Computed values

DFT-r2SCAN gives Cu substituting for Ir in SrLaIr2Ga2 (P-3m1) (1 in 8) a substitution energy E_sub of 0.92 eV.
r2SCAN+SOC predicts that substitutional Sn on the Ge site (SnGe) (6-fold site) in BaGe7P12 (No. 148) (1 in every 14 substituted) has a substitution energy E_sub of -0.34 eV.
DFT-HSE06 predicts that the (11-20) surface of GaBN2 (P3m1) (8.6 Å film) has an avg. NN distance rNN of 1.600 Å, a film thickness t from the outermost nuclear positions of 7.501 Å and a shortest interatomic distance of 1.435 Å.
HSE06@PBE gives the (10-10) surface of wurtzite CdSe (P63mc) (14.9 Å film) a valence band maximum below the vacuum level of 6.23 eV. When CdSe (P63mc) is measured, the ionisation energy is 6.62 eV (photoemission).
DFT-PBEsol predicts that substitutional N on the O site (NO) in Hf2Zr2C3O (No. 166) (1 in every 4 substituted) has a substitution energy E_sub of 1.47 eV.
DFT-HSE06 predicts that the (110) surface of Rb3TaSe2Po2 (Fmm2) (12.7 Å film) has a calculated band gap of 2.27 eV.
DFT-r2SCAN predicts that LaNi4Si2(101) surface (No. 140) (5.1 Å thin film) has a near-Fermi-level density of states (DOS, window half-width ≈ 0.2 eV) of 0.726 states/eV per atom.
r2SCAN+SOC predicts that substitutional Ge on the Ga site (GeGa) in Zr2GaC (No. 160) (1 in every 7 substituted) has a near-Fermi-level density of states (DOS, window half-width ≈ 0.4 eV) of 0.358 states/eV per atom.
HISS+SOC gives an isolated sheet of La2PbI2 (No. 164) (thickness of 3 layers) a calculated smallest direct gap of 0.693 eV.
DFT-PBEsol predicts that Rb6BiAsS8 (P-43m) (remark: doubtful) has a static dielectric constant of 8.9.
DFT (LDA) predicts that the (001) surface of CsTl2NbTe4 (I-42m) (9.0 Å film) has an electron affinity (EA) of 3.78 eV.
DFT-PBEsol predicts that a neutral Al-site vacancy (VAl) (site 1 of 2) in ordered In0.2Al0.8N (No. 44) (50 atoms/cell) has a calculated maximum bandgap in the neighbourhood of the Fermi energy of 1.718 eV and a calculated occupied-unoccupied gap of 0.337 eV. When In0.2Al0.8N (alloy, P63mc) is measured, the band gap is 4.24 eV (film, along c, 300 K, spectroscopic ellipsometry).